DFT results

Compound  Symmetry  System  Theory  Remark  Result  lab value
ordered Cd0.2Zn0.8S0.4Te0.6  R3m  (11-20) facet, 6.2 Å thick film  HSE  -  computed direct band gap 2.645 eV  -
SrOsO3  C2/m  (001) facet, 12.3 Å thick film  DFT-LDA  doubtful: it includes the strain energy of another functional's geometry  surface energy σ 1.23 J/m²  -
RbNa2Au3Sb2  R-3m  -  GGA-PBEsol  -  atomic volume 26.3 Å3/atom  -
Ca3ZrPd4  P4/mmm  (110) facet, 12.0 Å thick film  vdW-DF3-opt1  -  electron work function 3.40 eV  -
TiAg2Cu3Al4  Cm  (010) facet, 4.1 Å thick film  optPBE-vdW  doubtful: it includes the strain energy of another functional's geometry  surface energy σ 1.04 J/m²  -
NiPt5Al2  I4/mmm  -  r²SCAN  -  E_f -0.70 eV/atom  -
Ni2CuIn2  P3m1  -  BLYP  -  computed Eg 0.00 eV  -
PtZn  Pmmn  -  SG4  -  atomic volume 14.3 Å3/atom  PtZn (P4/mmm): volume = 14.40 Å³/atom (diffraction)
Pb3Sn2S4Se  I4mm  (100) facet, 4.2 Å thick film  HSE  -  computed direct band gap 2.230 eV  -
CaAuF4  I4/mcm  neutral point defect Ca(Au), 24-atom supercell  GGA-PBEsol  doubtful: the average over energy may be far from the value at the Fermi level itself, and can even change the other way  density of states within about 0.4 eV of the Fermi energy 0.329 states/eV per atom  -
HfPt3Se8  C2/m  two-dimensional crystal, 2-layer-thick film  r2SCAN+D3(BJ)  -  cleavage energy Ecl 0.35 J/m²  -
Zr8Bi  I4/mmm  (001) facet, 4.2 Å thick film  SOGGA  doubtful  density of states within about 0.2 eV of the Fermi energy 1.039 states/eV per atom  -
Sr2BiI  -  film with its surfaces parallel to the (11-20) planes, roughly 10 angstroms thick, using the ordered phase's crystallographic axes  r²SCAN  -  EA 2.57 eV  -
CaCoGa4  Pmma  neutral Co vacancy, 24-atom cell  PBEsol+DMFT  -  maximum dynamically screened moment of a d shell in the paramagnetic state 0.073 μB; max. instantaneous d moment 1.362 μB  -
Fe2PVO7  -  film with its surfaces parallel to the (010) planes, approximately 8 Å in thickness, {11-20}-oriented in the parent hexagonal frame, selenium in place of the outermost oxygen  HSE  -  computed Eg 1.16 eV  -
Sr2MgSb2  Cmc21  (010) facet, 8.8 Å thick film  r²SCAN  -  surface energy σ 0.65 J/m²  -
Pd2Ga2Al  -  (10-10) film, about 11 Å thick (on the ordered crystal's own axes), with Zn for the outermost Ga  GGA-PBEsol  -  electron work function 4.48 eV  -
Zr2MoAu  P4/mmm  neutral point defect v(Mo), 32-atom supercell  GGA-PBEsol  -  density of states within about 0.4 eV of the Fermi energy 0.801 states/eV per atom  -
C2N2H5Cl  Cmc21  two-dimensional crystal, 3-layer-thick film  rVV10  doubtful  valence band maximum below the vacuum level 7.36 eV  -
NbV2  P63/mmc  (10-10) surface, 8.7 Å film  r2SCAN+SOC  -  electron work function 4.05 eV  -
hexagonal lithium cadmium borate  -  point defect In(Cd), 1/6 substitution  GGA-PBEsol  -  energy of substitution 0.62 eV  -
Ta4CoP  I422  point defect C(P), 1/4 substitution  r²SCAN  -  density of states within about 0.4 eV of the Fermi energy 0.630 states/eV per atom  -
In2GaP2As  Cm  -  DFT-LDA  doubtful: it includes the strain energy of another functional's geometry  E_f -0.24 eV/atom  -
Mo3Pd13  Amm2  point defect Cu(Pd) (site 1 of 7), 1/26 substitution  r2SCAN+rVV10  -  density of states within about 0.4 eV of the Fermi energy 0.818 states/eV per atom  -